Calculated properties

Crystal, Symmetry, Case, Method, Remark, K0 [GPa], observed
Sn5Ge7, P3, -, GFN1-xTB (tight binding), -, 65, -
PdCd3, Pm-3m, -, MACE-MPA-0 (machine-learned potential), -, 78, -
Li2Cu2SnS4, I-42m, -, PET-OMat-S (machine-learned potential), -, 44, -
CuSe, F-43m, -, SevenNet-0 (machine-learned potential), -, 72, -
hcp Al, P63/mmc, started as hcp, PBE+D3(BJ)-ATM, -, 83, Al (Fm-3m): bulk modulus 77 GPa (approximate value)
In2AlN3, I-4m2, constrained to the Ga2AlN3 lattice, MACE-MPA-0 (machine-learned potential), -, 327, -
Co2Pt5NiSi8, Cm, -, MACE-MPA-0 (machine-learned potential), -, 188, -
Ni2Ge3, P-3m1, -, PET-OMat-S (machine-learned potential), -, 111, -
L10 FePd, P4/mmm, -, EAM (force field), -, 175, -
Y4Pd4InBi, P4/m, -, PET-OMAD-S (machine-learned potential), -, 86, -
In2Ga2Se3Te, Cm, -, PET-OMAD-S+D3(BJ) (machine-learned potential), -, 36, -
CuAu-type NaBi, -, -, r2SCAN+SOC, -, 29, -
CuAu-I-type Ga2SbAs, -, -, DFT-r2SCAN, -, 64, -
hexagonal CdTe, -, -, DFT-PBE, -, 35, "CdTe (zincblende, F-43m): bulk modulus 42.4 GPa"
YAlN2, P3m1, -, SevenNet-l3i5+D3(BJ) (machine-learned potential), -, 138, -
CsCl-type MgSc, -, -, DFT-PBEsol, -, 52, -
B2NP, Ima2, -, GFN1-xTB (tight binding), -, 241, -
Zn3HgSeTe3, R3m, -, PET-OMat-S (machine-learned potential), -, 41, -
ZnO, F-43m, -, DFT (LDA), -, 158, "ZnO (zincite, P63mc): bulk modulus 142.6 GPa (single crystal, 298 K, adiabatic, constant electric field)"
HfZn2Ga, P4/mmm, -, DFT-r2SCAN, -, 117, -
Cu2Mn2AsSb, P21/m, -, SevenNet-0 (machine-learned potential), -, 54, -
NaCl-type YTe, -, -, PET-OMat-S (machine-learned potential), -, 60, "bulk modulus 67 GPa (powder, high-pressure energy-dispersive XRD)"
Tl2Ga2Se3Te, P3m1, -, MACE-MPA-0+D3(BJ) (machine-learned potential), -, 27, -
Sr2SnNbO6, P4/mmm, -, MACE-MPA-0 (machine-learned potential), -, 132, -
HgZnSeTe, R3m, -, SevenNet-0 (machine-learned potential), -, 43, -
NaCl-type SnSe, -, -, AM05, -, 54, "SnSe (alpha-SnSe, GeS type, orthorhombic Pnma): bulk modulus 31.1 GPa (synchrotron powder XRD in DAC)"
CuAu-ordered InGaP2, P-4m2, -, PET-OMAD-S+D3(BJ) (machine-learned potential), -, 77, -
diamond-cubic Ge, Fd-3m, -, r2SCAN+rVV10, -, 75, bulk modulus 75.8 GPa
ZrCr4N5, R-3m, -, MACE-MPA-0 (machine-learned potential), -, 188, -
Ba2CaTi3O9, Cmm2, -, rigid-ion Morse (force field), doubtful, 166, -
Ta5Nb3C8, R-3m, -, MACE-MPA-0 (machine-learned potential), -, 365, -
cubic perovskite CsSnCl3, -, -, vdW-DF-cx, -, 26, -